Calculations on HfRhGa in P-62m, no. 189 with PET-OMAD-S (machine-learned potential) yield a volume of 16 Å³/atom.
With PBEsol, we obtain for the rock salt AgCl(0 0 1) surface in Fm-3m, no. 225 (t_film = 22.2 Å) an electron affinity of 4.7 eV. Experiment gives AgCl (Fm-3m) an electron affinity of 3 eV.
With r2SCAN+D3(BJ), we obtain for an ultrathin sheet of WSSe in P-3m1, no. 164 (number of layers: 4) an electron effective mass of 0.56 m_e.
Calculations on Se in P3121, no. 152 with PBEsol yield a computed widest gap near the Fermi level of 0.387 eV and a computed gap between filled and empty levels of 0.387 eV. In the lab, Se (P3121) shows a band gap of 1.74 eV (hexagonal, 300 K).
With MACE-MPA-0 (machine-learned potential), we obtain for Ir substituting for Ru (next to 1 Ge, 6 Ru and 6 Si) in Ru4GeSi3 in R3 (1 in 16) a substitution energy of 0.0 eV.
Calculations on ZrNb3N4 in Pm-3m with PBEsol yield a density of states within about 0.4 eV of the Fermi level of 0.480 states/eV per atom.
With HSE06@PBE, we obtain for a neutral Al-on-In antisite (site 3 of 3) in In3Ga2AlP6 in P3m1 (36-atom cell) a computed gap between filled and empty levels of 1.582 eV.
With PBEsol, we obtain for the orthorhombic PtSi(0 0 1) surface in Pnma, no. 62 (t_film = 8.9 Å) a surface energy of 1.7 J/m2.
Calculations on a (11-20) film of SrPbCl4 (about 8 Å thick ({110} on the underlying cubic axes), with Hg for the outermost Pb) with PBE yield an electron affinity of 4.1 eV.
With PBE, we obtain for a neutral vanadium-on-Ta antisite in TaNbVN3 in P3m1, no. 156 (24-atom simulation cell, with respect to the elemental phases) (remark: doubtful: it includes the strain energy of another functional's geometry) a formation energy of -0.4 eV.
With PBEsol, we obtain for an ultrathin sheet of HfSn2Te5Se (remark: doubtful) a work function of 5.2 eV.
Calculations on a (010)-oriented film of LaPt2GeSi (approximately 11 Å in thickness, {100}-oriented in the parent tetragonal frame, lutetium in place of the outermost lanthanum) with BLYP yield a computed band gap of 0.0 eV.
Calculations on Ge substituting for As (site 1 of 4) in Ga2NAs in P3m1 (25% Ge) with PBEsol+D3(BJ) yield a density of states within about 0.4 eV of the Fermi level of 0.147 states/eV per atom.
Calculations on a neutral O interstitial (O_i) in YHg in Pm-3m, no. 221 (yttrium-rich, 32 atoms/cell) with SevenNet-0 (machine-learned potential) yield a formation energy of -3.0 eV.
With r2SCAN, we obtain for a (001)-oriented film of NiCu6 (≈8-Å-thick layer, film plane {311} in the underlying cubic frame) a density of states within about 0.2 eV of the Fermi level of 0.407 states/eV per atom.
With PBEsol, we obtain for a neutral N monovacancy (VN) in Hf2ZrCN2 in I4/mmm, no. 139 (30-atom simulation cell, with respect to the elemental phases) (remark: doubtful: it includes the strain energy of another functional's geometry) a formation energy of 3.7 eV.
Calculations on a neutral Be monovacancy (VBe) in alpha-quartz BeF2 (27 atoms per supercell) with PBE yield a mean outward shift of the defect site's first shell of neighbours of -0.054 Å and a largest shift of a host atom of 0.578 Å.
Calculations on GeSi4 in C2/m, no. 12 with PBE yield a lattice constant a of 6.774 Å, a lattice constant b of 3.913 Å and a lattice constant c of 16.09 Å.
With revPBE+D3(BJ), we obtain for a (010)-oriented film of NaO2 (thickness ≈ 8 Å, N substituted for the outermost O) (remark: doubtful: the cell isn't fully relaxed) a work function of 4.2 eV.
Calculations on BTaO4 in I41/amd, no. 141 with PBE (remark: doubtful: it includes the strain energy of another functional's geometry) yield a formation energy of -2.7 eV/atom.
Calculations on a Cd dopant on an Al site (CdAl) (11-fold site) in Pt2Al3 in P-3m1, no. 164 (-0.8% biaxial strain in the (0001) plane, 1/27 doping) with PBEsol (remark: doubtful) yield a substitution energy of 1.3 eV.
With r2SCAN, we obtain for a neutral P monovacancy (VP) in Ca2Be4As3P in P1, no. 1 (50 atoms per supercell) a computed widest gap near the Fermi level of 1.251 eV and a computed gap between filled and empty levels of 0.000 eV.
Calculations on hexagonal MnSb with PBE yield a volume of 20 Å³/atom. Experiment gives it a volume of 21.57 Å³/atom (diffraction).
Calculations on a neutral As-on-P antisite (AsP) in B12AsP in R3m, no. 160 (56-atom simulation cell, with respect to the elemental phases) with LDA (remark: doubtful: it includes the strain energy of another functional's geometry) yield a formation energy of 0.8 eV.